First-principles data

Task: estimate the HSE result for ordered Mg₀.₄Zn₀.₆O (space group I4/mmm).
Answer: calculated E_g (direct) 4.515 eV
In experiments on Mg0.4Zn0.6O (alloy, wurtzite, P63mc), the optical gap is 4.35 eV (film, 298 K, direct-gap plot, excitonic edge, barrier layer, optical transmittance).

Task: estimate the HSE result for ordered Mg₀.₂Zn₀.₈O (space group I4/mmm) (+1.5% biaxial strain parallel to (100), zero out-of-plane strain).
Answer: calculated E_g (direct) 3.824 eV
In experiments on Mg0.2Zn0.8O (alloy, Fm-3m), the smallest direct gap is 4.73 eV (film, abstract says band gap).

Task: estimate the r²SCAN result for the cesium sodium palladium oxide CsNaPdO₂ (space group C2/m).
Answer: calculated E_g (direct) 1.330 eV

Q: What does DD-RSH-CAM give for BaSrAl₂Ga₂O₈ (space group P-3) (+1% (0001) biaxial strain)?
A: The calculated E_g (direct) is 7.400 eV.

Q: What does HSE12s+SOC give for the strontium yttrium silver telluride SrYAgTe₃ (space group Cmcm) (fixed BaYAgTe₃ cell)?
A: The calculated E_g (direct) is 1.510 eV.

Q: What does HSE give for the tin selenide SnSe (space group P3m1) (+2.4% (0001) biaxial strain)?
A: The calculated E_g (direct) is 1.105 eV.
In experiments on unstrained SnSe (Pnma), the smallest direct gap is 1.3 eV.

Q: What does r²SCAN give for cubic CdO2 (space group Pa-3) (-2.4% biaxial strain in the (110) plane)?
A: The calculated E_g (direct) is 1.979 eV.

Q: What does WC give for ordered AlAs₀.₅Sb₀.₅ (space group P-4m2) (+1.2% (001) biaxial strain)?
A: The calculated E_g (direct) is 0.687 eV.

Task: estimate the r2SCAN0 result for Ba4SbBiO (space group I4mm).
Answer: calculated E_g (direct) 2.053 eV

Task: estimate the HSE result for the aluminum niobium oxide AlNbO₄ (space group F-43m).
Answer: calculated E_g (direct) 6.622 eV

Q: What does HSE06+D3(BJ) give for tetradymite-type Bi₂Te₂Se (space group R-3m) (applied [11-20]–[1-100] shear of +1.8%)?
A: The calculated E_g (direct) is 0.359 eV, the strain energy per atom is 1.081 meV/atom and the stress in shear is 0.626 GPa.
In experiments on unstrained Bi2Te2Se (kawazulite, rhombohedral tetradymite-type, R-3m), the band gap is 0.3 eV (single crystal, 295 K, infrared reflectance with Kramers-Kronig analysis).

Task: estimate the GGA-PBEsol result for CdZn₇Se₂Te₆ (space group Pmm2) (-0.8% (010) biaxial strain).
Answer: calculated E_g (direct) 0.892 eV

Q: What does HSE give for tetragonal LiInO₂?
A: The calculated E_g (direct) is 4.070 eV.

Task: estimate the WC result for the calcium cadmium fluoride CaCdF₄ (space group I4₁/amd).
Answer: calculated E_g (direct) 4.427 eV

Q: What does HSE give for AsNbO₄ (space group I4₁/a)?
A: The calculated E_g (direct) is 3.104 eV.

Task: estimate the HSE result for KLiCu2Br4 (space group I222) (-1% uniaxial strain along [010]).
Answer: calculated E_g (direct) 4.328 eV

Task: estimate the PBE0 result for Zn2GeSiAs4 (space group I-4).
Answer: calculated E_g (direct) 2.146 eV

Task: estimate the GW (G₀W₀@r2SCAN) result for Ba5AsP7 (space group Cm) (on the lattice of Ca5AsP7).
Answer: calculated E_g (direct) 0.827 eV

Task: estimate the HSE06+D3(BJ) result for POFCl₂ (space group P2₁/c).
Answer: calculated E_g (direct) 7.089 eV

Q: What does WC give for TlPbTeCl (space group R3m)?
A: The calculated E_g (direct) is 0.903 eV.

Task: estimate the GGA-PBEsol result for AgGaTe2 (space group I-42d).
Answer: calculated E_g (direct) 0.271 eV
When it is measured, the band gap is 1.32 eV.

Q: What does HSE give for BaAsO3 (space group Fm-3m)?
A: The calculated E_g (direct) is 2.802 eV.

Q: What does HSE give for the beryllium selenide BeSe (space group P4₂/mnm)?
A: The calculated E_g (direct) is 4.279 eV.
As measured, BeSe (zincblende, F-43m) has a smallest direct gap of 5.5 eV (direct gap at zone centre).

Task: estimate the HSE result for AlBN₂ (space group Pm) (-1% axial strain in the [100] direction).
Answer: calculated E_g (direct) 4.569 eV

Task: estimate the HSE result for the copper gallium scandium sulfide Cu₂GaScS₄ (space group I-42m) (fixed Cu₂GaAlS₄ cell).
Answer: calculated E_g (direct) 2.512 eV

Q: What does HSE give for the lithium antimonide Li₃Sb (space group Fm-3m) (+2% (001) biaxial strain)?
A: The calculated E_g (direct) is 2.936 eV.
Experiment gives Li3Sb (Fm-3m) a smallest direct gap of 3.1 eV (film, optical).

Q: What does DD-RSH-CAM+SOC give for Ba2LaNbO6 (space group C2/m)?
A: The calculated E_g (direct) is 5.856 eV.

Task: estimate the HSEsol result for AuNCO (space group Cmcm).
Answer: calculated E_g (direct) 2.181 eV

Q: What does r²SCAN give for Ag2ScBO4 (space group I-4) (+1.2% shear strain between [100] and [001])?
A: The calculated E_g (direct) is 1.778 eV.

Task: estimate the HSE result for the sodium thallium bromide NaTl₃Br₄ (space group Cmmm).
Answer: calculated E_g (direct) 2.763 eV

Q: What does PBE0 give for Sr2AuAs (space group Fm-3m)?
A: The calculated E_g (direct) is 1.615 eV.

Task: estimate the HSE result for the tin tantalum niobium oxide Sn₂TaNbO₇ (space group Cm) (+3% strain along [001], no Poisson relaxation).
Answer: calculated E_g (direct) 2.901 eV